Calculated properties

B2HfTi (P21/m, monoclinic), (001)-plane biaxial strain: -1% by PBE → volume per atom 11.8 Å^3/atom
bcc Nb by WC → volume per atom 17.5 Å^3/atom [lab value: volume = 18.56 Å³/atom (diffraction)]
fcc Cu by WC → volume per atom 11.2 Å^3/atom [lab value: volume = 11.81 Å³/atom (diffraction)]
AlCuO2 (R-3m, rhombohedral) by CHGNet 0.3.0 (machine-learned potential) → volume per atom 9.5 Å^3/atom [lab value: volume = 10.04 Å³/atom (diffraction)]